Rh2Ge (Pnma): theory against experiment

Density
- expt.: 11.2 g/cm³ (PbCl2 type, X-ray)
- expt.: 11 g/cm³
- calculated, r²SCAN: 11.08 g/cm³
- calculated, PBE: 10.82 g/cm³
- calculated, OFR2: 11.21 g/cm³
- calculated, r2SCANh: 11.21 g/cm³

Volume
- expt.: 13.73 Å³/atom (diffraction)
- calculated, PET-OMat-S (machine-learned potential): 14.26 Å³/atom
- calculated, PBE: 14.25 Å³/atom
- calculated, r²SCAN: 13.91 Å³/atom
- calculated, PBEsol: 13.69 Å³/atom
- calculated, r2SCANh: 13.75 Å³/atom
- calculated, OFR2: 13.75 Å³/atom